DFT results

Compound, Space group, System, measured, Theory, Result
tetragonal lanthanum dicarbide, "I4/mmm, No. 139", -, "bulk modulus 76.3 GPa (tetragonal CaC2-type, 300 K, synchrotron powder XRD in diamond anvil cell)", GGA-PBE, bulk modulus 96 GPa
TiMo₂B₆, "R3̄m, No. 166", -, -, GGA-PBEsol, volume 8.5 Å³/atom
K2NiF4-type potassium tetrafluorozincate, -, -, -, r²SCAN, theoretical smallest direct gap 6.480 eV
Nb₂C (diniobium carbide), "P3̄m1, No. 164", at 3 GPa, "Nb2C (hcp, P63/mmc) at ambient pressure: resistivity 65 μΩ cm (298 K)", r²SCAN, resistivity at 300 K 22.3 μΩ cm
2H-SiC, P63mc, -1.5% biaxial strain in the (0001) plane, "unstrained SiC (phase not stated): shear modulus 168 GPa (298 K), Young's modulus 450 GPa (bulk form)", GGA-PBEsol, shear modulus (Hill average) 190.1 GPa; Young's modulus (Hill average) 453.3 GPa; elastic constant C11 546.1 GPa; elastic constant C12 136.9 GPa; elastic constant C13 66.65 GPa
wurtzite BP, P63mc, -, "BP (F-43m): smallest direct gap 4.25 eV (film, photo- and electroreflectance)", B3LYP, theoretical smallest direct gap 4.287 eV
quartz (silica), "P3₁21, No. 152", -1.2% biaxial strain in the (0001) plane, -, GGA-PBE, "energy relative to the unstrained cell 1.040 meV/atom; mean in-plane stress, positive in tension -1.087 GPa"
NiAl (nickel monoaluminide), "R3̄m, No. 166", -, NiAl (Pm-3m): bulk modulus 158 GPa, GGA-PBEsol, bulk modulus 173 GPa